- HfTaNbC3 in Imm2: DFT (r2SCAN) volume 11.6 Å³ per atom
- MoW<sub>3</sub>S<sub>12</sub> in P4, no. 75: HSE06+D3 volume 24.1 Å³ per atom
- La<sub>2</sub>Ti<sub>2</sub>SiO<sub>9</sub> in C2/m, no. 12: BEEF-vdW volume 12.9 Å³ per atom; vs measured: volume 12.42 Å³/atom (diffraction)
- GaSnSe3 in P-31m, +1.5% biaxial strain in the (0001) plane: rVV10 volume 27.6 Å³ per atom
- Pt2AuZn3 in P4/mmm, at 3 GPa: r²SCAN+D3(BJ)-ATM volume 14.3 Å³ per atom
- AuZn<sub>2</sub>Al<sub>6</sub> in P-62m, no. 189: hybrid DFT (HSE06) volume 16.7 Å³ per atom
- Sn<sub>2</sub>PbSi in P-6m2, no. 187, uniaxially strained by -2% along [0001]: DFT (PBEsol) volume 31.7 Å³ per atom
- In<sub>5</sub>Ga<sub>2</sub>AsSb<sub>6</sub> in R3m, no. 160: PET-OMAD-S (machine-learned potential) volume 31.9 Å³ per atom